Simulation summary

cubic GaV4S8 (F-43m); vdW-DF-cx; net magnetic moment: 0.05 μB per atom [lab value: saturation moment per atom = 0.062 μB]
BeAl2O4 (Pnma), on the r2SCAN structure; HSE06 with spin-orbit coupling; calculated least direct gap: 8.33 eV [lab value: band gap = 9.0 eV (single crystal, 300 K, estimate from VUV reflection and luminescence excitation spectra)]
rock-salt LiBr (Fm-3m), on the r2SCAN structure; HLE17; calculated least direct gap: 6.25 eV [lab value: band gap = 7.6 eV (rock salt, mostly low-temperature values)]
C16 CuAl2; revTPSS; isotropic shear modulus: 46.9 GPa; isotropic Young's modulus: 123 GPa; isotropic Poisson's ratio: 0.317; elastic constant C11: 195 GPa; elastic constant C12: 75.4 GPa; elastic constant C13: 64.1 GPa [lab value: shear modulus = 41.4 GPa (4.2 K, ultrasonic pulse-echo), Young's modulus = 105 GPa (body-centred tetragonal), Poisson's ratio = 0.34 (4.2 K, ultrasonic pulse-echo)]
α-Mg3Sb2, geometry: r2SCAN-rVV10; LC-ωPBE; calculated least direct gap: 5.83 eV
calcium ferrite-type SrIn2O4, r2SCAN-optimized structure; G0W0@HSE06; calculated band gap: 4.27 eV [lab value: band gap = 3.6 eV (tunnel structure)]
zircon-type YPO4; DFT (r2SCAN); lattice constant a: 6.903 Å; lattice constant c: 6.024 Å [lab value: a = 6.885, c = 5.982 Å]
ilmenite FeTiO3 (R-3); B3LYP; calculated least direct gap: 2.68 eV